Computed values

tetragonal Mg3Ag13 (space group P4mm) ((001) biaxial strain, ε = -3%) was studied in revPBE+D3(BJ) (remark: doubtful), where its near-Fermi-level density of states (DOS, window half-width ≈ 0.4 eV) equals 0.245 states/eV per atom.
monoclinic Ti4HCl (space group P2/m) was studied in DFT (PBE), where its volume equals 14 A^3/atom.
Within DFT (PBEsol), CSiO4 (space group P21) is found to have an electron effective mass m* of 0.59 m_e.
Within DFT (PBEsol), PtPdNi2 (space group Cm) (spins alternating (100) planes) is found to have a computed energy band gap of 0.0 eV.
orthorhombic Sc2CO5 (space group Imm2) was studied in PBE+D3(BJ) (remark: doubtful), where its directionally averaged hole effective mass (harmonic mean) equals 1.524 m_e.
Within r²SCAN+rVV10, monoclinic GaNbSe4 (space group P2/m) ((100) biaxial strain, ε = +1.6%) is found to have a near-Fermi-level density of states (DOS, window half-width ≈ 0.2 eV) of 0.286 states/eV per atom.
Within DFT (r2SCAN), monoclinic BeHgZnTe3 (space group Cm) is found to have a directionally averaged hole effective mass (harmonic mean) of 0.236 m_e.
Within DFT (LDA), rhombohedral MgY4ScFe2 (space group R-3m) (using the MgY4ScOs2 cell parameters) is found to have a near-Fermi-level density of states (DOS, window half-width ≈ 0.2 eV) of 1.293 states/eV per atom, a spin polarisation of the electronic states near the Fermi level of -31.01 % and a max. atomic spin moment m_s of 1.104 Bohr magnetons.
Within DFT (PBEsol), Pb4SSe3 (space group R-3m) (+2% uniaxial strain along [11-20]) (remark: doubtful: the gap is so narrow that the bands may be crossed or inverted) is found to have a computed lowest direct band-gap energy E_dir of 0.180 eV.
monoclinic ScGaSi2O7 (space group C2) was studied in MACE-MPA-0 (machine-learned potential), where its Voigt–Reuss–Hill shear modulus equals 67.86 GPa, its Hill Young's modulus E_H equals 177.3 GPa, its Poisson's ratio (Hill) equals 0.306, its polycrystalline longitudinal sound velocity equals 7.984 km/s, its speed of sound (shear waves, polycrystal) equals 4.221 km/s and its Debye temperature (elastic) equals 627.7 K.
Within hybrid DFT (HSE06), cubic LaPbAlTiO6 (space group F-43m) is found to have a computed energy band gap of 3.8 eV.
trigonal ordered Mg0.5Zn0.5S0.75Se0.25 (space group P3m1) was studied in DFT (PBE), where its computed lowest direct band-gap energy E_dir equals 1.765 eV.
YTi3N4 (space group Pm-3m) was studied in GFN1-xTB (tight binding), where its Voigt–Reuss–Hill shear modulus equals 123.9 GPa, its Hill Young's modulus E_H equals 304.5 GPa, its elastic modulus C11 equals 388.0 GPa, its elastic modulus C12 equals 86.94 GPa and its elastic modulus C44 equals 108.8 GPa.
W6GaAl (space group Pm-3) (+1.2% uniaxial strain along [110]) was studied in PET-MAD-S 1.6 (machine-learned potential), where its volume equals 15 A^3/atom.
Within PET-OMAD-S (machine-learned potential), a 2D form of ZnGeBr6 (remark: without LO-TO splitting) is found to have a top zone-centre optical mode of 259 cm^-1.
Within DFT (PBE), tetragonal CsTlF2 (space group P4/mmm) is found to have a directionally averaged hole effective mass (harmonic mean) of 0.818 m_e.
monoclinic AlGa2P3 (space group Cc) was studied in DFT (LDA), where its density ρ equals 3.633 g/cm³, its average distance from each atom to its closest neighbor equals 2.339 Å, its a-axis lattice constant equals 6.622 Å, its unit-cell edge length b equals 11.47 Å, its c-axis length equals 6.622 Å and its lattice angle β of the conventional cell equals 109.5 degrees.
Within GFN1-xTB (tight binding), rhombohedral ordered In0.75Ga0.25P (space group R3m) (under uniaxial strain of +3% in the [0001] direction) is found to have a volume of 26 A^3/atom.
Within DFT (PBE), monoclinic Ti3VO6 (space group Pm) (under uniaxial strain of +2% in the [010] direction) is found to have a near-Fermi-level density of states (DOS, window half-width ≈ 0.2 eV) of 0.399 states/eV per atom, a spin polarisation of the electronic states near the Fermi level of -5.37 % and a max. atomic spin moment m_s of 0.412 Bohr magnetons.
Mg2CdCaO4 (space group Cm) was studied in DFT (r2SCAN), where its mean distance between the oxygen site and the 4 closest atoms equals 2.110 Å.
Within DFT (LDA), tetragonal ordered MnGa0.5Al0.5Pb (space group P4mm) (using the Mn2GaAlSn2 cell parameters) (remark: doubtful: the result may owe much to the strain of another method's geometry) is found to have a magnetic moment of 1.0 μB/atom.
Within MACE-MPA-0 (machine-learned potential), tetragonal Sr2TiNbO6 (space group P4/mmm) (remark: without LO-TO splitting) is found to have a top zone-centre optical mode of 562 cm^-1.
Within hybrid DFT (HSE06), zincblende AlP (space group F-43m) is found to have a computed energy band gap of 2.3 eV. In the lab, AlP (F-43m) shows a band gap of 2.41 eV (zincblende, 298 K, indirect).
Within RPBE, trigonal MnFeTe2 (space group P-3m1) (remark: doubtful) is found to have a volume of 23 A^3/atom.
Within DFT (PBE), HfIrSi2 (space group Pmn21) is found to have a ΔH_f of -0.6 eV/atom.
Within DFT (PBE), rutile SnO2 (space group P42/mnm) ((110) biaxial strain, ε = +2.4%) is found to have a computed lowest direct band-gap energy E_dir of 0.220 eV. When unstrained SnO2 (rutile, P42/mnm) is measured, the band gap is 3.7 eV (0 K).
Within SevenNet-l3i5 (machine-learned potential), rhombohedral SnZrS3 (space group R3m) is found to have a volume of 27 A^3/atom. Measurements on SnZrS3 (Pnma) find a volume of 23.63 Å³/atom (295 K, diffraction).
hexagonal KSr2AsCl2 (space group P-6m2) was studied in DFT (PBEsol), where its elastic modulus C33 equals 54.10 GPa, its elastic modulus C44 equals 9.64 GPa, its Poisson's ratio (Hill) equals 0.287, its polycrystalline longitudinal sound velocity equals 3.700 km/s, its speed of sound (shear waves, polycrystal) equals 2.023 km/s and its Debye temperature (elastic) equals 214.2 K.
Within vdW-DF-cx, trigonal ordered In0.25Ga0.75Se0.75S0.25 (space group P3m1) ((0001) biaxial strain, ε = -1%) is found to have an electron effective mass m* of 0.12 m_e.
AlGa2P3O12 (space group C2) (+2% uniaxial strain along [010]) was studied in DFT (PBE), where its a-axis lattice constant equals 8.686 Å, its unit-cell edge length b equals 5.123 Å, its c-axis length equals 11.16 Å, its density ρ equals 3.017 g/cm³, its average distance from each atom to its closest neighbor equals 1.588 Å and its minimum first-shell distance around P equals 1.538 Å.
A 2D form of WZrS4 (using the WMoS4 cell parameters) was studied in vdW-DF-cx, where its computed energy band gap equals 0.0 eV.
rhombohedral BiVC2 (space group R3m) was studied in r²SCAN+rVV10, where its ΔH_f equals 0.8 eV/atom.